Computed values

At the WC level, cubic rubidium triiodoplumbate shows an electron effective mass m* of 0.16 mₑ.

According to DFT-PBE, Pt2MnGa intermetallic in Fm-3m has a DOS within ~0.2 eV of E_F of 0.511 states/eV per atom, a Fermi-surface average of v_F of 6.145 10⁵ m/s, a spin polarization near E_F of -17.96 % and a max. atomic spin moment m_s of 3.616 μB.

At the DFT-PBEsol level, ferroelectric LiTaO3 in R3c (-1.2% biaxial strain in the (11-20) plane) shows an electron effective mass m* of 0.87 mₑ.

According to DFT-PBEsol, HfPdSi4 (hafnium palladium silicide) in F222 (at p = 20 GPa) has a DOS within ~0.2 eV of E_F of 0.454 states/eV per atom.

At the DFT-HSE06 level, a sheet of SnO shows a conduction band minimum below the vacuum level of 2.10 eV.

At the SevenNet-0 (machine-learned potential) level, Pb2TiRuO6 (lead titanium ruthenium oxide) in Fm-3m shows a lowest Γ-point phonon frequency excluding acoustic modes (imaginary reported as negative) of -127.2 cm⁻¹.

According to DFT-PBE, gallium orthoborate (GaBO3) in R-3c (same cell size and shape as AlBO3) (remark: doubtful) has a m_h* (harmonic average over directions) of 1.429 mₑ.

At the DFT-r2SCAN level, Cs2RbNiF5 (cesium rubidium nickel fluoride) in P4/mbm shows a computed E_CBM − E_VBM over the mesh k-points only (may exceed the true E_g, taken as 0 if below 0.1 eV) of 1.08 eV.

At the vdW-DF-cx level, lead(II) zirconate (PbZrO3) in Pnma shows a relative energy E_rel (reference: Pm-3m structure) of -35.74 meV per atom.

According to DFT-r2SCAN, germanium(II) telluride (GeTe) in F-43m has a DOS within ~0.2 eV of E_F of 0.132 states/eV per atom.

According to DFT-PBEsol, PbSnSeTe in R3m has an a-axis length of 4.381 Å, a c of 21.45 Å, a crystal density of 7.443 g/cc, a mean NN distance of 3.046 Å, a shortest bond length from Pb to its first coordination sphere of 3.076 Å and a maximum first-shell bond length around lead of 3.193 Å.

At the DFT-PBEsol level, anatase-type zirconium(IV) oxide (remark: doubtful) shows a m_h* (harmonic average over directions) of 1.179 mₑ.

According to DFT-PBEsol, L12 PdCu3 ((001) biaxial strain, ε = +2%) has a crystal density of 9.991 g/cc, a mean NN distance of 2.574 Å, a shortest bond length from Pd to its first coordination sphere of 2.574 Å, a maximum first-shell bond length around palladium of 2.637 Å and a (001) out-of-plane strain of -2.888 %.

According to DFT-PBEsol, a 2D form of SnGeSb4Te8 (biaxially strained in plane by +2%) has a conduction band minimum below the vacuum level of 4.51 eV.

According to DFT-PBE, NiPt intermetallic in Pm-3m (remark: doubtful: it includes the strain energy of another functional's geometry) has an E − E(CuPt-type) of 46.31 meV per atom.

According to GW (G₀W₀@PBEsol), InAlO3 (indium aluminum oxide) in P6_3/mmc (at p = 4.5 GPa) has a computed direct band gap of 4.673 eV.

According to DFT-PBE, Nb2CoNi intermetallic in Pmmm has a formation energy from the elements of -0.11 eV per atom.

At the r²SCAN+rVV10 level, rock-salt tin antimonide shows a bulk modulus B_0 of 61 GPa.

At the HSE03 level, Ag2BiO3 (silver bismuth oxide) in Pc (+3.38% shear, axes [100] and [010]) shows a computed direct band gap of 1.450 eV. In experiments on Ag2BiO3 (Pnn2), the optical gap is 1.25 eV (roughly, at an unstated temperature, by spectroscopic ellipsometry, on a polycrystal).

According to DFT-PBEsol, RbAuTe2 (rubidium gold telluride) in P6_3/mmc has a crystal density of 6.916 g/cc, a mean NN distance of 3.043 Å, an a-axis length of 4.189 Å, a c of 16.99 Å and an average distance from the Au site to its 6 nearest neighbors of 2.830 Å.

According to optB88-vdW, MoRe intermetallic in R-3m (at p = 16 GPa) (remark: doubtful: it includes the strain energy of another functional's geometry) has an enthalpy difference with respect to the P3m1 structure of -4.86 meV per atom.

According to PET-OMat-S (machine-learned potential), SrCu2S2 (strontium copper sulfide) in I4/mmm has a bulk modulus B_0 of 75 GPa.

According to EAM (force field), Ni2Al5 intermetallic in I4/mmm (uniaxial strain ε = +2.4% along [110]) has a mean atomic volume of 13.5 A^3/atom.

According to PET-OMat-S (machine-learned potential), HfMnSi (hafnium manganese silicide) in Pnma has a mean atomic volume of 15.1 A^3/atom.